ClK, point defect Cs_K, 1 out of 16 by HSE06@PBE => calculated largest energy gap near the Fermi level 6.406 eV, calculated electronic gap between occupied and empty levels 6.406 eV; vs experiment: undoped ClK (rocksalt, Fm-3m): band gap = 8.4 eV
InGaZnO4 (space group R3m), N substituting for O (next to 1 Ga and 3 Zn), 1 in 16 by DFT-PBEsol => calculated largest energy gap near the Fermi level 0.480 eV, calculated electronic gap between occupied and empty levels 0.000 eV; vs experiment: undoped InGaZnO4 (phase not stated): band gap = 3.4 eV
hexagonal B2InN3 (space group P63/mcm), point defect Si_B, 1 out of 12 by PBE+D3(BJ) => calculated largest energy gap near the Fermi level 1.195 eV, calculated electronic gap between occupied and empty levels 0.000 eV
tetragonal Mg2N4SiSn (space group I-4), point defect Sn_i[0], 32-atom host supercell by HSE06@PBE (remark: doubtful) => calculated largest energy gap near the Fermi level 0.764 eV
rhombohedral CdPb3Se4 (space group R-3m) by DFT-PBE => calculated largest energy gap near the Fermi level 0.299 eV, calculated electronic gap between occupied and empty levels 0.299 eV
2H-MoSe2 (space group P63/mmc) by rev-vdW-DF2 => calculated largest energy gap near the Fermi level 0.805 eV, calculated electronic gap between occupied and empty levels 0.805 eV; vs experiment: band gap = 1.1 eV (layer-type)
rhombohedral BrClK2O6 (space group R3m), point defect I_Cl, 1 out of 4 by DFT-PBEsol => calculated largest energy gap near the Fermi level 3.554 eV, calculated electronic gap between occupied and empty levels 3.554 eV
trigonal S3SeW2 (space group P3m1), point defect P_S (site 1 of 3), doped with 8.33% phosphorus by optB88-vdW => calculated largest energy gap near the Fermi level 0.452 eV, calculated electronic gap between occupied and empty levels 0.000 eV
8H-SiC (space group P63mc) by DFT-PBEsol => calculated largest energy gap near the Fermi level 1.656 eV, calculated electronic gap between occupied and empty levels 1.656 eV; vs experiment: band gap = 2.86 eV (8H, indirect, exciton gap)
wurtzite InP (space group P63mc) by HSE06+D3(BJ) => calculated largest energy gap near the Fermi level 1.436 eV, calculated electronic gap between occupied and empty levels 1.436 eV; vs experiment: InP (P63mc): band gap = 1.42 eV (nanostructure, 300 K, photoluminescence)
orthorhombic AlGa3Sb4 (space group Pmm2) by PBE+D3 => calculated largest energy gap near the Fermi level 0.397 eV, calculated electronic gap between occupied and empty levels 0.397 eV
trigonal Cd4Mg2Se3Te3 (space group P3m1) by vdW-DF-cx => calculated largest energy gap near the Fermi level 0.728 eV, calculated electronic gap between occupied and empty levels 0.728 eV
GaN, point defect Si_N, 1 out of 18 by DFT-PBEsol (remark: doubtful: the moment doesn't fit the electron count, so bands are partly filled on this k-mesh) => calculated largest energy gap near the Fermi level 0.475 eV, calculated electronic gap between occupied and empty levels 0.000 eV; vs experiment: undoped GaN (wurtzite, P63mc): band gap = 3.39 eV (298 K)
tetragonal AlAsIn2P2 (space group I-4m2), point defect Ge_As, 1 out of 5 by DFT-PBE => calculated largest energy gap near the Fermi level 0.512 eV, calculated electronic gap between occupied and empty levels 0.000 eV
trigonal C2PdRb2 (space group P-3m1), point defect P_C, (0001)-oriented, in-plane biaxial strain of -0.75%, 1 of 12 sites doped by DFT-r2SCAN => calculated largest energy gap near the Fermi level 1.175 eV, calculated electronic gap between occupied and empty levels 0.000 eV; vs experiment: C2PdRb2 (P-3m1): optical gap = 2.77 eV (at the absorption edge's inflection point, at an unstated temperature, by diffuse reflectance, on a powder)
Na3As-type Li3P, point defect Se_P, 1 out of 6 by PBE+D3(BJ) (remark: doubtful: the moment doesn't fit the electron count, so bands are partly filled on this k-mesh) => calculated largest energy gap near the Fermi level 0.553 eV, calculated electronic gap between occupied and empty levels 0.000 eV